First-principles data

BaGaF (Cmcm) by r²SCAN -> heat of formation -2.27 eV/atom
LaRhGa3 (Cmcm, orthorhombic) by r²SCAN -> heat of formation -0.82 eV/atom
LiIrSn4 (I4/mcm, tetragonal) by r²SCAN -> heat of formation -0.28 eV/atom
LiLaAu2 (Fm-3m, cubic) by PBE -> heat of formation -0.67 eV/atom
EuRu4P12 (Im-3, cubic) by r²SCAN -> heat of formation -0.72 eV/atom
CsGe2Br5 (P21/m, monoclinic) by HSE06+D3 -> heat of formation -0.97 eV/atom
K2NiF4-type Rb2ZnF4 by r²SCAN -> heat of formation -2.86 eV/atom
BaSbH (P21/m, monoclinic) by r²SCAN -> heat of formation -0.70 eV/atom
MgAl2Se4 (R-3m, rhombohedral) by r2SCAN+rVV10 -> heat of formation -1.13 eV/atom
KNaSb2S4 (P1, triclinic) by r²SCAN -> heat of formation -0.82 eV/atom
TaOI2 (C2/m, monoclinic) by rev-vdW-DF2 -> heat of formation -1.36 eV/atom
CaSn2N2 (P-3m1) by r²SCAN -> heat of formation -0.39 eV/atom
K3AlF6 (P21/c, monoclinic), no spin by r2SCAN+rVV10 -> heat of formation -3.47 eV/atom [experiment: K3AlF6 (tetragonal, I41/a): formation enthalpy = -3326.3 kJ/mol (298 K)]
rock-salt ZrC (Fm-3m) by PBEsol -> heat of formation -0.92 eV/atom [experiment: formation enthalpy = -207.1 kJ/mol, or -1.073 eV/atom (298 K)]
Ba2BiPtO6 (Fm-3m, cubic) by PBEsol -> heat of formation -1.71 eV/atom
mattagamite (CoTe2) by r2SCAN+rVV10 -> heat of formation -0.19 eV/atom [experiment: formation enthalpy = -19.5 kcal/mol (measured at 603-723 K, corrected to 298 K with estimated heat capacity change, emf cell)]
ThB6 (Pm-3m, cubic) by r²SCAN -> heat of formation -0.53 eV/atom [experiment: formation enthalpy = -66 kcal/mol (cubic, D2_1 type, 298 K)]
TlGeH (P-3m1, trigonal) by r2SCAN+rVV10 -> heat of formation 0.22 eV/atom
LiW3O9 (P4/mmm, tetragonal) by r²SCAN -> heat of formation -2.27 eV/atom
ZrICl3 (Pc, monoclinic) by HSE06+D3 -> heat of formation -1.76 eV/atom
ScCo2Be3 (P6/mmm, hexagonal) by PBEsol -> heat of formation -0.31 eV/atom
Y2ScB2N3 (Cmmm, orthorhombic) by r²SCAN -> heat of formation -1.58 eV/atom
Ag2CaGeS4 (I222) by r²SCAN -> heat of formation -0.82 eV/atom
Ac2SnTe4Se3 (P21/m, monoclinic) by r2SCAN+rVV10 -> heat of formation -1.26 eV/atom